First-principles data

PBEsol run on InGaCu₂O₄ (P-3m1) finished: bulk modulus B = 145 GPa
MACE-MPA-0 (machine-learned potential) run on Co₆FeMn (P4/mmm) finished: bulk modulus B = 144 GPa
PET-OMat-S (machine-learned potential) run on Nb₄TaZrN₆ (P3m1) finished: bulk modulus B = 260 GPa
MACE-MPA-0 (machine-learned potential) run on PtRh₂ (R32) finished: bulk modulus B = 232 GPa; vs lab value: Rh0.66Pt0.33 (fcc solid solution, Fm-3m): bulk modulus 259 GPa (300 K, synchrotron XRD in diamond anvil cell)
rigid-ion Morse (force field) run on AlScO₃ (R3c) finished: bulk modulus B = 212 GPa; vs lab value: AlScO3 (GdFeO3-type perovskite, Pnma): bulk modulus 218 GPa (isothermal, from high-pressure compression)
WC run on sphalerite-type CdTe, using the HgTe cell parameters finished: bulk modulus B = 38 GPa; vs lab value: unstrained CdTe (zincblende, F-43m): bulk modulus 42.4 GPa
PET-OMat-S (machine-learned potential) run on Ni₂CoFe (Cmmm) finished: bulk modulus B = 178 GPa
PET-OMat-S (machine-learned potential) run on MnCoFe (P3m1) finished: bulk modulus B = 189 GPa
PET-OMat-S+D3(BJ) (machine-learned potential) run on AlB3N2P2 (Imm2) finished: bulk modulus B = 57 GPa
PBEsol run on MgCdZnO3 (P3m1) finished: bulk modulus B = 118 GPa
PBE+D3(BJ) run on ZrSSe (P3m1) finished: bulk modulus B = 38 GPa
PBE run on ZrSnBa₂O₆ (P4/mmm) finished: bulk modulus B = 140 GPa
PBEsol run on PbSe (Fm-3m), using the PbS cell parameters finished: bulk modulus B = 82 GPa; vs lab value: unstrained PbSe (cubic, Fm-3m): bulk modulus 47.7 GPa (from elastic constants)
MACE-MPA-0 (machine-learned potential) run on MnFeCoNi5 (Pmm2) finished: bulk modulus B = 189 GPa
PBEsol run on CdZn5SeTe5 (P3m1) finished: bulk modulus B = 49 GPa
SevenNet-l3i5 (machine-learned potential) run on GaIn₂PAs₂ (Cm) finished: bulk modulus B = 55 GPa
PET-OMat-S (machine-learned potential) run on Ni₃Co₂Si₁₀ (I4/mmm) finished: bulk modulus B = 148 GPa
PET-OMAD-S (machine-learned potential) run on Pt₂NaS₃ (R-3m) finished: bulk modulus B = 36 GPa
PET-OMat-S (machine-learned potential) run on Ga₃As₃N₈ (Pm) finished: bulk modulus B = 90 GPa
PBE+D3(BJ) run on rhombohedral Bi2Se3 (R-3m) finished: bulk modulus B = 39 GPa; vs lab value: bulk modulus 53 GPa (rhombohedral tetradymite, 300 K, high-pressure powder XRD)
LDA run on NiCoGe₄ (R-3m) finished: bulk modulus B = 134 GPa
PET-OMat-S (machine-learned potential) run on W (Im-3m) finished: bulk modulus B = 294 GPa; vs lab value: bulk modulus 314 GPa (bcc)
PET-OMAD-S (machine-learned potential) run on Zn₄W₃Nb₃ (Amm2) finished: bulk modulus B = 205 GPa
SevenNet-l3i5 (machine-learned potential) run on Fe₂TaSc (Fm-3m), using the TiTaFe₂ cell parameters finished: bulk modulus B = 226 GPa